{"compound": "BaCd2N2", "space_group": "P-3m1", "method": "DFT (PBEsol)", "remark": "doubtful: it relaxed to a cell whose proportions differ from the given one's by over 8%", "calculated band gap [eV]": 0.00}
{"compound": "PtCd3", "space_group": "Pmmm, no. 47", "system": "in the PtAu3 lattice", "method": "HSE06 hybrid DFT", "calculated band gap [eV]": 0.00}
{"compound": "IrTeCl", "space_group": "P3m1, no. 156", "method": "DFT-LDA", "calculated band gap [eV]": 1.06}
{"compound": "Mg2CdZnO4", "space_group": "I-42m, no. 121", "system": "+0.8% isotropic strain within the (001) plane", "method": "PBE0-1/3", "calculated band gap [eV]": 4.45}
{"compound": "CsNaH4N2", "space_group": "Pm, no. 6", "method": "HSE06 hybrid DFT", "calculated band gap [eV]": 2.81}
{"compound": "GeC", "space_group": "R3m", "method": "GFN1-xTB (tight binding)", "calculated band gap [eV]": 3.02}
{"compound": "WN", "space_group": "Cm, no. 8", "method": "MS-PBEl", "calculated band gap [eV]": 0.00}
{"compound": "Ag2InGaTe4", "space_group": "I-4, no. 82", "system": "4 GPa", "method": "GW (G0W0 from HSE06)", "calculated band gap [eV]": 1.59, "experiment": "AgGa0.5In0.5Te2 (alloy, I-42d): band gap = 1.12 eV (film, 295 K, optical absorption edge)"}
{"compound": "WMo2O8", "space_group": "P-3m1", "method": "HSE06 hybrid DFT", "calculated band gap [eV]": 0.00}
{"compound": "CoNiPd", "space_group": "Imm2, no. 44", "method": "PBEsol+DMFT", "calculated band gap [eV]": 0.00}
{"compound": "CrRh2Sn", "space_group": "I4/mmm, no. 139", "system": "+2% axial strain in the [110] direction", "method": "rev-vdW-DF2+SOC", "calculated band gap [eV]": 0.00}
{"compound": "ScZrP2", "space_group": "P4/mmm, no. 123", "method": "DFT-LDA", "calculated band gap [eV]": 0.00}
{"compound": "vacancy-ordered double perovskite Cs2ZrBr6", "space_group": "Fm-3m", "method": "DFT-LDA", "calculated band gap [eV]": 2.66, "experiment": "Cs2ZrBr6 (Fm-3m): optical gap = 3.76 eV (nanostructure, UV-visible absorption onset)"}
{"compound": "half-Heusler ScAuSn", "system": "-1% axial strain in the [001] direction", "method": "HSE06 hybrid DFT", "calculated band gap [eV]": 0.26}
{"compound": "Zn2AlBiO6", "space_group": "R3, no. 146", "system": "-3% isotropic strain within the (11-20) plane", "method": "GLLB-SC", "calculated band gap [eV]": 2.36}
{"compound": "Ca3N2", "space_group": "P-3m1", "method": "PBE0", "calculated band gap [eV]": 3.51, "experiment": "Ca3N2 (α, anti-bixbyite, Ia-3): band gap = 1.55 eV"}
{"compound": "Au3Li", "space_group": "P4/mmm, no. 123", "method": "HSE06 hybrid DFT", "calculated band gap [eV]": 0.00}
{"compound": "Hg2Zn3SSe4", "space_group": "R3m, no. 160", "method": "DFT (PBEsol)", "calculated band gap [eV]": 0.00}
{"compound": "CdHgO2", "space_group": "P63/mmc, no. 194", "method": "r2SCAN meta-GGA", "remark": "doubtful", "calculated band gap [eV]": 0.91}
{"compound": "CaBi2SnO6", "space_group": "R3", "system": "-0.5% uniaxial strain along [11-20]", "method": "HSE12", "calculated band gap [eV]": 4.73}
{"compound": "BaAl2Te4", "space_group": "Cccm, no. 66", "method": "DD-RSH-CAM", "calculated band gap [eV]": 2.66}
{"compound": "Cs2Te", "space_group": "Fm-3m", "method": "revM11", "calculated band gap [eV]": 5.46, "experiment": "Cs2Te (Pnma): band gap = 3.3 eV"}
{"compound": "Ta2CrIr", "space_group": "P4/mmm", "system": "at 16 GPa", "method": "TPSS", "calculated band gap [eV]": 0.00}
{"compound": "Sr2PtO4", "space_group": "Cmmm, no. 65", "system": "in the Ca2PtO4 lattice", "method": "evGW0@r²SCAN", "calculated band gap [eV]": 3.11}
{"compound": "LaScGa2", "space_group": "P4/mmm, no. 123", "system": "uniaxial strain ∥ [001]: +1%, transverse dimensions constant", "method": "DFT (PBEsol)", "calculated band gap [eV]": 0.00}
{"compound": "Mo2Ag2Cu", "space_group": "I4mm", "method": "v2-sregTM", "calculated band gap [eV]": 0.00}
{"compound": "Sc3Pd2Mg", "space_group": "P4/mmm, no. 123", "method": "HSE06 hybrid DFT", "calculated band gap [eV]": 0.00}
{"compound": "Sc3Ga2N5", "space_group": "C2/m, no. 12", "method": "r2SCAN meta-GGA", "calculated band gap [eV]": 1.43}
{"compound": "ScSi2", "space_group": "P21/m", "method": "HSE06 hybrid DFT", "calculated band gap [eV]": 0.00}
{"compound": "InN", "space_group": "F-43m", "system": "at 2.5 GPa", "method": "r²SCANh", "calculated band gap [eV]": 0.54, "experiment": "InN (zincblende, F-43m) at ambient pressure: band gap = 0.61 eV (direct)"}
{"compound": "Cs3Au3P2", "space_group": "R-3m", "system": "+1.5% uniaxial strain along [11-20]", "method": "DD-PBE0", "calculated band gap [eV]": 1.97}
{"compound": "CsNaOsO4", "space_group": "I-4, no. 82", "system": "-1.5% isotropic strain within the (100) plane", "method": "HSE06 hybrid DFT", "calculated band gap [eV]": 2.56}